Computed values

## SnC3Si12 (P3m1)
GFN1-xTB (tight binding) results
ΔE_mix vs. P3m1 SnSi3 and P3m1 CSi3: -27.77 meV/atom

## Sn5Si4Ge (R3m)
GGA-PBEsol results
ΔE_mix vs. R3m SnGe and R3m SnSi: 8.587 meV/atom

## Mg4SnGeSi2O12 (P1)
DFT-LDA results
conduction-band effective mass: 0.47 m_0

## Bi4Se5S (Pm)
SevenNet-l3i5+D3(BJ) (machine-learned potential) results
V/N: 27.8 Å³ per atom

## orthorhombic cadmium orthostannate(010), 14.9 Å thick film
GGA-PBE results
VBM depth below vacuum: 5.80 eV

## fluorite-type AuIn2(110), 7.1 Å thick film
GGA-PBE results
surface energy per unit area: 0.50 J/m²

## MgCdS2 (P3m1), Te substitutional on S (next to 1 Cd and 3 Mg), 1 of 18 replaced
HSE06@PBE results
computed widest band gap in the vicinity of the Fermi level: 2.878 eV
computed electronic gap between occupied and empty levels: 2.878 eV

## Zr6CN3 (R3)
GGA-PBE results
a-axis lattice constant: 5.681 angstrom
lattice parameter c: 15.83 angstrom

## PbSiC2(11-20) (P3m1), 3.4 Å thick film
PW91 results
VBM depth below vacuum: 4.82 eV

## Ge3Si3N8 (C2), neutral vacancy on the Ge sublattice (site 1 of 2), 28-atom simulation cell
PBE+D3(BJ) results
computed widest band gap in the vicinity of the Fermi level: 2.270 eV
computed electronic gap between occupied and empty levels: 0.000 eV

## Na2FeCdAs2 (P-4m2)
MACE-MPA-0 (machine-learned potential) results
V/N: 21.4 Å³ per atom

## PdTe2 (palladium ditelluride) (Pa-3), Cu substitutional on Pd, 1 of 8 replaced
GGA-PBE results
a-axis lattice constant: 6.676 angstrom
avg. dopant–NN distance (6 neighbors): 2.754 angstrom
volume change per atom: -0.106 %

## Al4TeSeO2, 2D sheet
r²SCAN results
average nearest-neighbor distance ⟨dNN⟩: 2.017 angstrom
thickness d from the bottommost to the topmost atom: 5.504 angstrom
a-axis lattice constant: 3.454 angstrom
b lattice parameter: 5.642 angstrom
average distance between O and its 3 nearest neighbours: 1.887 angstrom

## TiMoS3Se (P3m1), neutral S on the Mo site, 24-atom simulation cell
DFT-LDA results
remark: doubtful
DOS near EF (about ±0.4 eV): 0.464 states/eV per atom

## Nb6AlIn (Pm-3), neutral Al vacancy, 32-atom cell, from the pure elements
GGA-PBEsol results
formation energy: 4.24 eV

## Ni2GeSi (P2_1/m)
r²SCAN results
DOS near EF (about ±0.4 eV): 0.292 states/eV per atom

## NbVAsP (Imm2), (100) surface, 8.3 Å film
GGA-PBE results
DOS near EF (about ±0.2 eV): 0.996 states/eV per atom

## NiO (nickel monoxide) (Fm-3m)
vdW-DF-cx results
remark: not the ground state
DOS near EF (about ±0.2 eV): 0.823 states/eV per atom
average vF: 3.196 10⁵ m/s
DOS spin polarization near EF: -13.91 %
largest local spin magnetic moment μ_spin: 1.222 Bohr magnetons
observed: ordered moment 1.77 μB (for Ni)

## CdZnSe2(11-20) (R3m), 8.4 Å thick film
HSE06@PBE results
computed band-gap energy: 2.35 eV
observed: bulk CdZnSe2 (alloy, F-43m): band gap 2.1 eV (experimental value quoted from Adachi's 2009 compilation)

## TiV3Al2C2 (P3m1)
r²SCAN results
a-axis lattice constant: 2.918 angstrom
lattice parameter c: 13.30 angstrom

## VNbO4(100) (P-42_1m), 9.4 Å thick film
GGA-PBEsol results
surface energy per unit area: 1.05 J/m²

## WVS3Se (P3m1), neutral S on the W site, 24-atom simulation cell, with respect to the elemental phases
MACE-MPA-0 (machine-learned potential) results
remark: doubtful: it includes the strain energy of another functional's geometry
formation energy: 5.65 eV

## ThCd2, (11-20) film, about 8 Å thick
r²SCAN results
DOS near EF (about ±0.2 eV): 0.971 states/eV per atom

## Si2GeSn(11-20) (R3m), 6.1 Å film with H-terminated surfaces
revPBE results
remark: doubtful: it includes the strain energy of another functional's geometry
surface energy referenced to the bulk and molecular H2: 0.213 J/m²

## YP (Fm-3m), (001) surface, 8.4 Å film
DFT-LDA results
computed band-gap energy: 0.00 eV
observed: bulk YP (Fm-3m): band gap 1.0 eV

## Ti (Cmcm)
MACE-MPA-0 (machine-learned potential) results
V/N: 17.3 Å³ per atom
observed: Ti (P63/mmc): volume 17.66 Å³/atom (diffraction)

## MnCr2S4 (manganese thiochromite) (Fd-3m), neutral native S interstitial, 28-atom simulation cell, with respect to the elemental phases
PET-OMat-S (machine-learned potential) results
formation energy: 1.83 eV

## InGaSe2 (Pm), 2D sheet, 1L
DFT-LDA results
EA: 4.45 eV

## Pt8Si3Ge (I4/mmm)
GGA-PBEsol results
DOS near EF (about ±0.4 eV): 0.266 states/eV per atom
ΔE_mix vs. I4/mmm Pt2Si and I4/mmm Pt2Ge: 3.725 meV/atom

## ScAlN2, (11-20) film, about 8 Å thick ({110} on the underlying cubic axes)
GGA-PBE results
computed direct gap Eg,dir: 0.884 eV

## Si3As2P, sheet
GGA-PBEsol results
average nearest-neighbor distance ⟨dNN⟩: 2.324 angstrom
thickness d from the bottommost to the topmost atom: 4.925 angstrom
average distance between P and its 3 nearest neighbours: 2.291 angstrom
average distance between As and its 3 nearest neighbours: 2.381 angstrom

## Fe2Co5, thin (100)-oriented layer, slab thickness ca. 8 Å, Miller indices {310} in the underlying cubic lattice, Ru substitution at the outermost Fe positions
PW91 results
magnetic moment: 1.76 μB/atom